Computed values

DFT-HSE06 run on M'-LuTaO4 (space group No. 13) finished: computed band gap Eg = 5.79 eV
HSE06+D3 run on NbI2Br3 (space group Pmmn) finished: computed band gap Eg = 2.27 eV
DFT-r2SCAN run on CaVSbO6 (space group No. 143) finished: computed band gap Eg = 2.06 eV
r2SCAN+rVV10 run on Zr2VI6 (space group No. 166) finished: computed band gap Eg = 0.74 eV
HSE06+D3 run on Ni2SeBr2 (space group P-3m1) finished: computed band gap Eg = 2.30 eV
DFT-HSE06 run on α-PbO2 (space group No. 60) finished: computed band gap Eg = 0.28 eV; vs measured: PbO2 (β, P42/mnm): optical gap 1.7 eV
r2SCAN+D4 run on CH9P2O2N (space group No. 1) finished: computed band gap Eg = 4.64 eV
DFT-HSE06 run on TlCl (space group No. 63) finished: computed band gap Eg = 3.02 eV; vs measured: TlCl (cubic, Pm-3m): band gap 3.2 eV
DFT-HSE06 run on MgS (space group P42/mnm) finished: computed band gap Eg = 4.49 eV
r2SCAN+rVV10 run on K3Ag3Sb2 (space group No. 166) finished: computed band gap Eg = 1.35 eV
r2SCAN+U run on gamma-Ti3O5 (space group No. 15) finished: computed band gap Eg = 0.10 eV; vs measured: Ti3O5 (C2/m): band gap 0.14 eV
PBE0 run on HeNaCl (space group F-43m) finished: computed band gap Eg = 7.60 eV
an optimally tuned hybrid with spin-orbit coupling run on PbFCl-type SrIF finished: computed band gap Eg = 6.65 eV
DFT-HSE06 run on NiMnO2 (space group No. 166) finished: computed band gap Eg = 3.26 eV
HSEsol run on Cu2CdHfTe4 (space group Pma2) finished: computed band gap Eg = 2.26 eV
an optimally tuned hybrid run on calciborite (CaB2O4) (space group Pccn) finished: computed band gap Eg = 9.77 eV
DFT-PBE run on Y2ScB6 (space group P6/mmm) finished: computed band gap Eg = 0.00 eV
DFT-HSE06 run on Rb2AuI (space group No. 225) finished: computed band gap Eg = 3.36 eV
DFT-PBEsol run on LiLuOF2 (space group No. 57) finished: computed band gap Eg = 4.81 eV
DFT-HSE06 run on LaYO3 (space group No. 11) finished: computed band gap Eg = 5.44 eV
DFT-r2SCAN run on TiFePt2 (space group P4/mmm) finished: computed band gap Eg = 0.00 eV
DFT-HSE06 run on RbAlH2 (space group No. 63) finished: computed band gap Eg = 1.64 eV
DFT-HSE06 run on K4PbO3 (space group No. 4) finished: computed band gap Eg = 3.22 eV
DFT-HSE06 run on RbLi3BeO3 (space group No. 4) finished: computed band gap Eg = 6.09 eV